First-principles data

formula  space group  case  functional  remark  result  measured
Ce2HfO6  P-3m1  -1% uniaxial strain along [0001]  LAK  -  mh* (harmonic average over directions) 1.923 m₀; E_strained − E_unstrained 0.789 meV per atom; uniaxial stress (tension positive) -1.677 GPa  -
B19 WIr  -  +2.25% shear deformation between [001] and [100]  DFT (r2SCAN)  -  mean density of states in a window of roughly ±0.2 eV centred on EF 0.592 states/eV per atom; average Fermi velocity 5.648 10⁵ m/s; E_strained − E_unstrained 4.010 meV per atom; shear stress σs 3.881 GPa  -
In4PAsSb2  P-4m2  -  DFT (PBEsol)  -  cell volume per atom 30.6 A^3/atom  -
BaPbTa2O6  P4/mmm  -  MACE-MPA-0 (machine-learned potential)  -  lowest optical phonon frequency at Γ (imaginary shown as negative) 51.66 cm^-1  -
InAl3P4  Amm2  under biaxial strain of -1% in the (100) plane  WC  -  cell volume per atom 21.7 A^3/atom  -
Sc5PdIn4  P4/mmm  in the unit cell of Sc5PdGe4  r2SCAN+SOC  -  mean density of states in a window of roughly ±0.2 eV centred on EF 0.642 states/eV per atom  -
URhAl  P-62m  +2.25% uniaxial strain parallel to [0001]  optB88-vdW  -  magnetic moment 0.63 μ_B/atom  unstrained URhAl (P-62m): saturation moment per atom = 0.35 μB (single crystal, 2 K, SQUID magnetometry)
La2Rh4CuBi3  P-4m2  -  MACE-MPA-0 (machine-learned potential)  doubtful: it relaxed to a cell whose proportions differ from the given one's by over 8%  modulus of rigidity (Hill average) 18.44 GPa; aggregate Young's modulus Y (VRH) 51.90 GPa; elastic stiffness constant C11 111.8 GPa; elastic stiffness constant C12 75.19 GPa; elastic stiffness constant C13 87.61 GPa; elastic stiffness constant C33 115.1 GPa  -
CdZn3Se3Te  Ima2  -  DFT (PBEsol)  -  mh* (harmonic average over directions) 0.192 m₀; ΔE relative to the R3m configuration 2.866 meV per atom  -
Zn5SSe3Te  R3m  -  DFT (PBEsol)  -  cell volume per atom 18.7 A^3/atom  -
CO2  P42/mnm  at 1 GPa  DFT-LDA  -  lowest optical phonon frequency at Γ (imaginary shown as negative) 136.9 cm^-1  -
Mg2SnSe4  Cmc21  -  r2SCAN0  -  calculated Eg (direct) 2.139 eV  -
NbMnAl  P63/mmc  -  HISS  -  mean density of states in a window of roughly ±0.2 eV centred on EF 0.397 states/eV per atom; spin polarization P close to the Fermi level 7.28 %; maximum spin magnetic moment on a single atom 3.910 μ_B  -
Pt5PdZn4  P4/mmm  -  DFT (r2SCAN)  -  lattice constant a 2.829 Å; lattice parameter c 18.01 Å; D_calc 15.47 g/cm^3; nearest-neighbor distance averaged over all atoms 2.667 Å  -
Nb2SSeTe2  P3m1  under biaxial strain of +0.5% in the (0001) plane  r2SCAN+rVV10  -  cell volume per atom 24.5 A^3/atom  -
LuSiO  R-3m  -  hybrid DFT (HSE06)  -  formation energy -2.23 eV/atom  -